Calculated properties

Q: What does r²SCAN give for AgAsS (Pnma)?
A: The bulk modulus K is 53 GPa.

Task: estimate the r²SCAN result for PdPtSi (P-62m).
Answer: bulk modulus K 212 GPa

Q: What does r²SCAN give for ordered Ge0.5Si0.5S2 (I-4)?
A: The bulk modulus K is 27 GPa.

Q: What does r²SCAN give for RbHgCdF6 (F-43m)?
A: The bulk modulus K is 68 GPa.

Q: What does r2SCAN+rVV10 give for RbBeP (P6_3/mmc)?
A: The bulk modulus K is 48 GPa.

Experiment gives HgS (P3221) a bulk modulus of 19.4 GPa (powder, high-pressure X-ray diffraction to 20 GPa).
Q: What does r2SCAN+rVV10 give for β-HgS (F-43m)?
A: The bulk modulus K is 62 GPa.

Task: estimate the r²SCAN result for Ba5Nb2O9 (I4/mmm).
Answer: bulk modulus K 114 GPa

Task: estimate the r²SCAN result for Mn2Fe3Ni3 (P-4m2).
Answer: bulk modulus K 164 GPa

Q: What does r²SCAN give for LuTaP2 (P6_3/mmc)?
A: The bulk modulus K is 143 GPa.

Task: estimate the r2SCAN+rVV10 result for MgP4Te (Pmn21).
Answer: bulk modulus K 32 GPa

Q: What does r²SCAN give for LiAlH4 (Cmmm)?
A: The bulk modulus K is 39 GPa.

Q: What does r²SCAN give for BiNiO3 (Pnma)?
A: The bulk modulus K is 139 GPa.

Q: What does r²SCAN give for Au4Be2Bi (Cmcm)?
A: The bulk modulus K is 81 GPa.

Task: estimate the r²SCAN result for CuSc2InS4 (R3m).
Answer: bulk modulus K 62 GPa

Q: What does r²SCAN give for Ti3O2 (R-3c)?
A: The bulk modulus K is 216 GPa.

Task: estimate the r²SCAN result for In8Hf2O15 (C2/c).
Answer: bulk modulus K 163 GPa